DFT results

crystal, symmetry, system, theory, remark, result, experimental value
InGaPSb, P3m1, -, DFT-r2SCAN, -, bulk elastic modulus 60 GPa, -
MnFe2Si, Fm-3m, -1% biaxial strain in the (001) plane, DFT-PBEsol, -, magnetic moment 0.75 μB per atom, unstrained MnFe2Si (Fm-3m): saturation moment per atom = 0.525 μB (magnetization)
Ba₄SiBr₄, "C2/m, No. 12", lattice parameters set to Ba₄SiCl₄ values, DFT-HSE06, -, theoretical minimum direct energy gap 0.575 eV, -
Ba₂RuBiO₆, "Fm3̄m, No. 225", -, AM05, not the ground state, theoretical energy gap 0.27 eV, -
SrGeF6, R-3, -, DFT (LDA), doubtful: it relaxed to a cell whose proportions differ from the given one's by over 8%, lowest zone-center optical phonon frequency (negative if imaginary) 98.69 cm-1, -
BaPtIrGa₂, "I4̄m2, No. 119", -, LAK, doubtful: it includes the strain energy of another functional's geometry, formation energy from the elements -0.73 eV/atom, -
ordered LaZn₁.₅Hg₂.₅, "C2, No. 5", -, v2-sregTM, -, N(E) within ~0.2 eV of EF 0.513 states/eV per atom, -
Ti3Rh2NiGa2Al, Amm2, -, SevenNet-0 (machine-learned potential), -, volume per atom 14.7 Å^3/atom, -
VCrB₂, "Amm2, No. 38", "(001) plane strained biaxially by +2.25%, remaining dimensions unchanged", DFT-r2SCAN, -, N(E) within ~0.2 eV of EF 0.552 states/eV per atom; mean Fermi velocity ⟨vF⟩ 3.478 10⁵ m/s; E_strained − E_unstrained 18.96 meV per atom; mean in-plane normal stress in the tension-positive convention 15.11 GPa, -
SiCl₃, "R3̄, No. 148", -, mTASK, -, theoretical minimum direct energy gap 7.253 eV, -
FeCoSi, "Pnma, No. 62", -, HISS, -, magnetic moment 1.27 μB per atom, -
FeCo₂Zn₃, "Cmmm, No. 65", -, DFT-PBEsol, -, N(E) within ~0.2 eV of EF 1.056 states/eV per atom; spin polarization near the Fermi level -71.72 %; maximum spin magnetic moment on a single atom 2.455 Bohr magnetons, -